Computed values

Q: What does AM05 give for CdYZn4 (P6/mmm)?
A: The volume is 17.8 Å³ per atom.

Task: estimate the r2SCAN+D3(BJ)-ATM result for Ga6PAs5 (C222).
Answer: volume 22.1 Å³ per atom

Q: What does PET-OMAD-S (machine-learned potential) give for InGaBP3 (P6_3mc) (-3% (0001) biaxial strain)?
A: The volume is 17.8 Å³ per atom.

Task: estimate the PET-OMat-S (machine-learned potential) result for Zr2WAu (Fm-3m).
Answer: volume 19.3 Å³ per atom

Task: estimate the GGA-PBEsol result for Mg2Zn5STe6 (R3m).
Answer: volume 28.0 Å³ per atom

Q: What does WC give for GaAl3P3N (Pmm2)?
A: The volume is 17.4 Å³ per atom.

Task: estimate the SevenNet-0 (machine-learned potential) result for TaNiCuSi2 (I-4m2).
Answer: volume 13.3 Å³ per atom

Task: estimate the r2SCAN meta-GGA result for Ti3In (P4/mmm).
Answer: volume 18.1 Å³ per atom

Q: What does rev-vdW-DF2 give for CaFAt (P4/nmm)?
A: The volume is 26.2 Å³ per atom.

Task: estimate the GGA-PBEsol result for NbWIrO9 (P3m1).
Answer: volume 13.8 Å³ per atom

Task: estimate the SevenNet-0 (machine-learned potential) result for Mo2Co5Pt (Amm2).
Answer: volume 12.3 Å³ per atom

Q: What does MACE-MPA-0 (machine-learned potential) give for AcLaTl2Se4 (P2/m)?
A: The volume is 34.1 Å³ per atom.

Q: What does DFT-LDA give for KCdTlCl6 (P312) (remark: doubtful: it relaxed to a cell whose proportions differ from the given one's by over 8%)?
A: The volume is 27.6 Å³ per atom.

Q: What does SOGGA11 give for WMo2CoRu (Fmm2)?
A: The volume is 14.5 Å³ per atom.

Q: What does r2SCAN+SOC give for Ta2NbWRu2 (Cmmm) (at 15 GPa)?
A: The volume is 15.3 Å³ per atom.

Task: estimate the r2SCAN+D3(BJ) result for SeOF2 (selenium oxydifluoride) (Pca2_1) (at 2 GPa).
Answer: volume 14.3 Å³ per atom
In the lab, SeOF2 (Pca21) at ambient pressure shows a volume of 16.44 Å³/atom (diffraction).

Q: What does MS-B86bl give for L21 MnFe2Ga (Fm-3m) (remark: not the ground state; doubtful)?
A: The volume is 11.7 Å³ per atom.

Task: estimate the r2SCAN meta-GGA result for CdSc3N (Pm-3m).
Answer: volume 17.7 Å³ per atom

Task: estimate the PET-OMat-S (machine-learned potential) result for rock-salt gallium(III) nitride (+1.5% (110) biaxial strain).
Answer: volume 10.0 Å³ per atom
Experimentally, unstrained GaN (P63mc) has a volume of 11.52 Å³/atom (diffraction).

Task: estimate the r2SCAN meta-GGA result for Al2PBi (I-42d) (+3% uniaxial strain along [001]).
Answer: volume 25.8 Å³ per atom

Q: What does PET-MAD-S 1.6 (machine-learned potential) give for ordered Mg0.375Hg0.125Zn0.5Te (P3m1)?
A: The volume is 31.3 Å³ per atom.

Q: What does r2SCANh give for ordered GaP0.2As0.4Sb0.4 (Imm2)?
A: The volume is 24.3 Å³ per atom.

Q: What does AM05 give for cubic Laves phase NbCr2 (uniaxially strained by +0.8% along [001])?
A: The volume is 13.5 Å³ per atom.
In the lab, unstrained NbCr2 (Fd-3m) shows a volume of 14.13 Å³/atom (diffraction).

Q: What does HSE12 give for Sc3CuIn2 (P4/mmm)?
A: The volume is 20.7 Å³ per atom.

Task: estimate the HISS result for stannite copper zinc tin selenide (+2% (110) biaxial strain).
Answer: volume 23.7 Å³ per atom
In the lab, unstrained Cu2ZnSnSe4 (I-42m) shows a volume of 22.93 Å³/atom (diffraction).

Q: What does r2SCAN meta-GGA give for Hf3P4 (I-43d)?
A: The volume is 17.1 Å³ per atom.

Q: What does PBEsol+D3(BJ) give for SrAlF6 (Fm-3m)?
A: The volume is 18.4 Å³ per atom.

Q: What does DFT-LDA give for ordered Ge0.25Si0.75C (P-4m2)?
A: The volume is 10.5 Å³ per atom.

Q: What does DFT-LDA give for C2Si3 (Imm2)?
A: The volume is 11.5 Å³ per atom.

Task: estimate the PET-OMat-S (machine-learned potential) result for HfVGe (P4/nmm).
Answer: volume 16.6 Å³ per atom

Q: What does HSE06 hybrid DFT give for In5P2AsBi2 (R3m)?
A: The volume is 30.9 Å³ per atom.

Task: estimate the PET-OMAD-S+D3(BJ) (machine-learned potential) result for ordered Ba2PCl0.5Br0.5 (P2/m).
Answer: volume 33.5 Å³ per atom